First-principles data

[DFT (PBEsol)] BaCuZn2 [R-3m]: V/N = 22.8 Å3/atom
[DFT (r2SCAN)] monoclinic InGa₂AlSb₄ [C2, No. 5]: V/N = 30.5 Å3/atom
[SOGGA] rhombohedral HgIn₄As₄S [R3m, No. 160]: V/N = 27.4 Å3/atom
[TM] Nb4GaS8 [F-43m], at 2 GPa: V/N = 18.6 Å3/atom; vs experiment: Nb4GaS8 (F-43m) at ambient pressure: volume = 19.15 Å³/atom (50 K, diffraction)
[r²SCAN+D4] triclinic C₁₀H₂₄Cu₂N₄O₈ [P1̄, No. 2] (remark: not the ground state): V/N = 8.4 Å3/atom; vs experiment: volume = 8.57 Å³/atom (123 K, diffraction)
[TM] monoclinic Mg₂SnZnO₄ [P2/m, No. 10], under 4 GPa pressure: V/N = 11.0 Å3/atom
[DFT (PBEsol)] rhombohedral MgCdSSe [R3m, No. 160], uniaxial strain ε = +1.5% along [0001]: V/N = 25.5 Å3/atom
[r²SCAN+D3(BJ)] TaW3S7Te [P3m1], +1.5% uniaxial strain along [11-20]: V/N = 19.3 Å3/atom